[GGA-PBE] orthorhombic ordered Zr0.5Hf0.5O2 (Pmmn, orthorhombic) (remark: doubtful): harmonic mean of the directional hole effective masses = 1.230 mₑ
[MACE-MPA-0 (machine-learned potential)] hexagonal ordered Sc0.25Ga0.75N (P-6m2, hexagonal): enthalpy of formation = -0.64 eV atom⁻¹
[PBE+D3(BJ)] InGa3Se4 (P3m1): enthalpy of formation = -0.52 eV atom⁻¹
[r²SCAN] BaCaTi2O6 (Pmm2): unit-cell edge length a = 3.907 Å, b lattice parameter = 7.803 Å, c-axis length = 4.044 Å, volumetric mass density = 4.972 g/cm^3, mean nearest-neighbor separation = 2.041 Å, shortest O nearest-neighbour distance = 1.829 Å
[r²SCAN] tetragonal GaIn6P5As2 (I4mm, tetragonal), +2.4% biaxial strain in the (001) plane: unit-cell edge length a = 3.958 Å, c-axis length = 38.32 Å, volumetric mass density = 5.883 g/cm^3, mean nearest-neighbor separation = 2.658 Å, shortest P nearest-neighbour distance = 2.485 Å, maximum first-shell P–neighbour separation r_max = 3.044 Å
[GGA-PBEsol] tetragonal ordered In0.5Ga0.5YN2 (I-4, tetragonal), at 10 GPa: unit-cell edge length a = 4.948 Å, c-axis length = 9.428 Å, volumetric mass density = 6.019 g/cm^3, mean nearest-neighbor separation = 2.026 Å, avg. NN distance at the Y site (4 neighbors) = 2.199 Å
[WC] LiCdPtSn (F-43m): D(E) averaged from about 0.2 eV below to about 0.2 eV above EF = 0.244 states/eV per atom, mean Fermi velocity ⟨vF⟩ = 10.49 10⁵ m/s
[GLLB-SC] Al8P7As (Cm), -1% biaxial strain in the (010) plane: harmonic mean of the directional hole effective masses = 0.364 mₑ
[PBE+U] cubic strontium titanate, -1.2% uniaxial strain along [111]: atomic volume = 12.2 Å3/atom [measured: unstrained SrTiO3 (Pm-3m): volume = 11.85 Å³/atom (diffraction)]
[r²SCAN] molybdenum ditelluride, 2D sheet, +3.6% biaxial strain in its plane: strain energy = 29.84 meV per atom, mean in-plane 2D stress (positive = tensile) = 3.442 N/m
[TPSS] tetragonal PtCoMn2 (P4/mmm, tetragonal), on the lattice of Mn2CoNi: magnetic moment = 2.20 Bohr magnetons per atom
[GGA-PBEsol] LaGa3 (Pm-3m): enthalpy of formation = -0.49 eV atom⁻¹
[GGA-PBE] CaCu5-type Pt5Nd, +2% uniaxial strain along [0001], other dimensions held: magnetic moment = 0.54 Bohr magnetons per atom
[vdW-DF-cx] orthorhombic indium oxybromide (Pmmn, orthorhombic), +3% uniaxial strain along [010] (remark: without LO-TO splitting): maximum zone-center phonon frequency (no LO-TO splitting) = 558 cm-1
[rev-vdW-DF2] B2NP (C2/m): theoretical smallest valence-to-conduction band gap at the same k-point = 1.092 eV
[r²SCAN] hexagonal Ga2B2N3As (P-6m2, hexagonal): electron effective mass = 0.21 mₑ